Q: What does PBE+D3(BJ) give for ordered Mo0.75W0.25S2 (space group Imm2)?
A: The volume is 17.3 Å³/atom.

Q: What does GFN1-xTB (tight binding) give for diamond-cubic germanium (space group Fd-3m) (under 8 GPa)?
A: The volume is 22.3 Å³/atom.
In experiments on Ge (Fd-3m) at ambient pressure, the volume is 22.63 Å³/atom (298 K, diffraction).

Task: estimate the PET-MAD-S 1.6 (machine-learned potential) result for monoclinic zirconia (+0.75% strain applied along the [010] axis).
Answer: volume 11.8 Å³/atom
Measurements on unstrained ZrO2 (P21/c) find a volume of 11.88 Å³/atom (diffraction).

Q: What does MACE-MPA-0 (machine-learned potential) give for KScHf2O6 (space group Amm2) (at 8 GPa)?
A: The volume is 13.3 Å³/atom.

Task: estimate the DFT-r2SCAN result for ZrNb5N6 (space group Cmmm) (under 9 GPa).
Answer: volume 10.7 Å³/atom

Task: estimate the MACE-MPA-0 (machine-learned potential) result for MgHgH3F (space group Amm2) (under 4 GPa).
Answer: volume 11.5 Å³/atom

Task: estimate the SevenNet-l3i5 (machine-learned potential) result for In2CTe (space group R3m) (+0.75% strain applied along the [0001] axis).
Answer: volume 25.3 Å³/atom

Task: estimate the DFT (LDA) result for CuAlCl2Br2 (space group Cm) (+1% strain applied along the [010] axis).
Answer: volume 22.1 Å³/atom

Q: What does DFT (LDA) give for BaCaSn2O6 (space group Fm-3m)?
A: The volume is 13.3 Å³/atom.

Task: estimate the PW91 result for ZnFeO2 (space group P4/mmm).
Answer: volume 10.2 Å³/atom

Q: What does Stillinger-Weber (force field) give for ordered Cd0.2Zn0.8Se (space group I-4m2) (-2% strain applied along the [001] axis)?
A: The volume is 23.5 Å³/atom.

Q: What does DFT-PBEsol give for HfTiGe2Si2 (space group F222) (-2% strain applied along the [100] axis)?
A: The volume is 15.4 Å³/atom.

Task: estimate the MACE-MPA-0+D3(BJ) (machine-learned potential) result for tantalum pentoxide (Ta2O5) (space group C2/m) (input structure in space group C2/m).
Answer: volume 13.6 Å³/atom
As measured, Ta2O5 (Pmmm) has a volume of 12.73 Å³/atom (diffraction).

Q: What does PET-MAD-S 1.6 (machine-learned potential) give for MgZn4S3Se2 (space group R3m) (-1.2% strain applied along the [1-100] axis)?
A: The volume is 21.3 Å³/atom.

Task: estimate the MACE-MPA-0 (machine-learned potential) result for HfTiC (space group R3m) (+1% biaxial strain in the (0001) plane).
Answer: volume 14.9 Å³/atom

Task: estimate the DFT-r2SCAN result for Ti3PtSi4 (space group Pm).
Answer: volume 14.7 Å³/atom

Task: estimate the DFT-PBEsol result for ordered Si1.5Ge0.5C (space group I-4m2).
Answer: volume 13.1 Å³/atom

Q: What does DFT (LDA) give for ZrMoN2 (space group P-3m1) (-2% strain applied along the [1-100] axis)?
A: The volume is 10.6 Å³/atom.

Task: estimate the rev-vdW-DF2 result for ordered Sc0.5Al0.5N (space group R-3m).
Answer: volume 9.9 Å³/atom

Q: What does PBE+D3(BJ) give for indium monosulfide (InS) (space group C2/m) ((001) in-plane biaxial strain of +1%)?
A: The volume is 23.0 Å³/atom.
Experimentally, unstrained InS (Pnnm) has a volume of 23.29 Å³/atom (diffraction).

Task: estimate the DFT-PBE result for B2 nickel monoaluminide ((110) in-plane biaxial strain of -1%).
Answer: volume 11.9 Å³/atom
When unstrained NiAl (Pm-3m) is measured, the volume is 11.96 Å³/atom (diffraction).

Q: What does PBE+D4 give for In2AlAsSb2 (space group Imm2) ((100) in-plane biaxial strain of +3.6%)?
A: The volume is 32.3 Å³/atom.

Q: What does CHGNet 0.3.0 (machine-learned potential) give for BiRuAl2Se6 (space group R3) (under 5 GPa)?
A: The volume is 21.2 Å³/atom.

Task: estimate the PET-OMAD-S (machine-learned potential) result for GeSn2N4 (space group Pm).
Answer: volume 14.7 Å³/atom